{"formula": "NaCl-type CdSe", "xc": "HSE12s", "remark": "doubtful", "calculated electronic band gap [eV]": 0.50, "expt.": "CdSe (phase not stated): band gap = 1.74 eV (direct, approximate)"}
{"formula": "ordered Hf0.5Zr0.5Ge2", "sg": "Amm2", "case": "1:1 superlattice", "xc": "BLYP", "calculated electronic band gap [eV]": 0.00}
{"formula": "2H-SiC", "xc": "M06", "calculated electronic band gap [eV]": 4.14, "expt.": "band gap = 3.2 eV (2H)"}
{"formula": "CaLaCu2Si4", "sg": "Amm2", "xc": "r2SCAN+D3(BJ)", "D(E) averaged from about 0.4 eV below to about 0.4 eV above EF [states/eV per atom]": 0.294}
{"formula": "Ta4V2FeRu", "sg": "P4/mmm", "case": "1 + 1 superlattice", "xc": "r²SCAN", "D(E) averaged from about 0.4 eV below to about 0.4 eV above EF [states/eV per atom]": 0.685, "spin polarization P close to the Fermi level [%]": 7.10, "maximum atom-resolved spin moment [μ_B]": 1.491}
{"formula": "NaCdInS3", "sg": "Cm", "xc": "PET-OMat-S (machine-learned potential)", "polycrystalline shear modulus in the Voigt-Reuss-Hill approximation [GPa]": 12.49, "VRH-averaged elastic modulus E [GPa]": 33.78, "highest zone-center phonon frequency of the computed cell [cm⁻¹]": 323.3, "Hill-averaged Poisson ratio": 0.353, "longitudinal acoustic velocity (polycrystalline average) [km/s]": 3.947, "transverse sound velocity vt of the polycrystalline aggregate [km/s]": 1.883}
{"formula": "SrMg2CuIn", "sg": "I4mm", "xc": "r²SCAN", "D(E) averaged from about 0.4 eV below to about 0.4 eV above EF [states/eV per atom]": 0.573}
{"formula": "Cu2InAlS2TeSe", "sg": "P1", "case": "1 + 1 superlattice", "xc": "PBEsol", "calculated electronic band gap [eV]": 0.50}
{"formula": "alpha-ZrPt", "xc": "LDA", "D(E) averaged from about 0.4 eV below to about 0.4 eV above EF [states/eV per atom]": 0.535}
{"formula": "Fe3Pd4Ni", "sg": "I4/mmm", "xc": "PBEsol", "E_f [eV/atom]": -0.04}
{"formula": "orthorhombic SiS2", "sg": "Ibam", "xc": "r2SCAN+D3(BJ)", "volume per atom [Å³ per atom]": 24.1, "expt.": "volume = 24.65 Å³/atom (diffraction)"}
{"formula": "HfRh", "sg": "Pm-3m", "xc": "r²SCAN", "volume per atom [Å³ per atom]": 17.1, "expt.": "volume = 16.80 Å³/atom (diffraction)"}